Computed values

In experiments on ZrS2 (P-3m1), the band gap is 1.82 eV. According to GW (G0W0@PBEsol), ZrS2 (P-3m1) has a computed band gap E<sub>g</sub> of 1.45 eV.
At the GGA-PBE level, SnGe5N8 (Pm) (+2.4% biaxial strain in the (001) plane) shows a computed band gap E<sub>g</sub> of 1.38 eV.
Experimentally, LiBr (Fm-3m) has a band gap of 7.9 eV. At the r²SCAN level, LiBr (Pm-3m) shows a computed band gap E<sub>g</sub> of 3.88 eV.
According to PBE0, the sodium vanadium nitride Na<sub>3</sub>V<sub>6</sub>N<sub>11</sub> (P4bm) (ε_[100] = -1%, uniaxial) has a computed band gap E<sub>g</sub> of 2.40 eV.
According to HSE06, the gallium aluminum nitride GaAlN<sub>2</sub> (Pmc2<sub>1</sub>) (ε_[010] = -2%, uniaxial) has a computed band gap E<sub>g</sub> of 4.41 eV.
According to WC, La2Pd3IrGa4 (P4mm) has a computed band gap E<sub>g</sub> of 0.00 eV.
According to optB88-vdW, ScInN2 (P3m1) has a computed band gap E<sub>g</sub> of 1.21 eV.
Experiment gives unstrained Mo2C (alpha-Mo2C, orthorhombic, Pbcn) a band gap of 0 eV (a metal, no gap). At the LDA level, orthorhombic dimolybdenum carbide (+0.5% isotropic strain within the (001) plane) shows a computed band gap E<sub>g</sub> of 0.00 eV.
In experiments on unstrained CdMnTe2 (alloy, F-43m), the band gap is 2.1 eV (293 K, optical absorption edge). According to GGA-PBEsol, the cadmium manganese telluride CdMnTe<sub>2</sub> (Cm) (ε_[010] = +1.2%, uniaxial) has a computed band gap E<sub>g</sub> of 0.91 eV.
According to GGA-PBEsol, the lithium iron fluoride LiFeF<sub>4</sub> (I4<sub>1</sub>/amd) (under 7.5 GPa pressure) (remark: not the ground state) has a computed band gap E<sub>g</sub> of 0.79 eV.
At the WC level, Hf<sub>2</sub>BO (R-3m) shows a computed band gap E<sub>g</sub> of 0.00 eV.
When unstrained SiO2 (amorphous) is measured, the band gap is 8.9 eV (approximate). At the HSE06@PBE level, SiO2 (P6222) (+1.5% shear strain between [1-100] and [11-20]) shows a computed band gap E<sub>g</sub> of 7.49 eV.
Experimentally, unstrained Al2Cu (Al2Cu type, I4/mcm) has a band gap of 0 eV (a metal, no gap). According to GGA-PBE, Al2Cu (I4/mmm) (+2% uniaxial strain along [100], other dimensions held) has a computed band gap E<sub>g</sub> of 0.00 eV.
At the GGA-PBE level, the calcium vanadium oxide Ca<sub>2</sub>V<sub>2</sub>O<sub>5</sub> (Pbam) (ε_[100] = -2.4%, uniaxial) (remark: not the ground state) shows a computed band gap E<sub>g</sub> of 0.00 eV.
According to revPBE+D3(BJ), HAuO<sub>2</sub> (Pmn2<sub>1</sub>) (under 10 GPa pressure) has a computed band gap E<sub>g</sub> of 0.00 eV.
According to HSE06@PBE, the mercury zinc sulfide Hg<sub>3</sub>Zn<sub>5</sub>S<sub>8</sub> (P3m1) (+1% isotropic strain within the (0001) plane) has a computed band gap E<sub>g</sub> of 1.44 eV.
At the PBE0 level, MgCdSc4Se8 (F-43m) shows a computed band gap E<sub>g</sub> of 2.37 eV.
According to HSE06@PBE, Hf<sub>2</sub>SeSF<sub>4</sub> (P4/mmm) has a computed band gap E<sub>g</sub> of 2.19 eV.
Experimentally, InSe (γ) has a band gap of 1.25 eV (direct, bulk). At the PBE+D3(BJ) level, monoclinic indium monoselenide (C2/m) shows a computed band gap E<sub>g</sub> of 0.59 eV.
According to r2SCAN+D4, In<sub>4</sub>NPAs<sub>2</sub> (R3m) has a computed band gap E<sub>g</sub> of 0.00 eV.
According to PBE0@PBE, In<sub>4</sub>Se<sub>3</sub>S (P3m1) (+2.4% (0001) biaxial strain, out-of-plane dimension fixed) has a computed band gap E<sub>g</sub> of 0.81 eV.
Experiment gives LiTaO3 (R3c) a band gap of 4.8 eV. According to GW (G0W0@PBE), lithium tantalate (Cmcm) has a computed band gap E<sub>g</sub> of 5.73 eV.
Measurements on ZnTe (F-43m) find a band gap of 2.3 eV (zincblende). At the GW (G0W0@LDA) level, cubic zinc telluride shows a computed band gap E<sub>g</sub> of 1.95 eV.
According to GGA-PBEsol, the strontium lead oxide Sr<sub>3</sub>PbO (Pm-3m) (lattice fixed to that of Ba<sub>3</sub>PbO) has a computed band gap E<sub>g</sub> of 0.00 eV.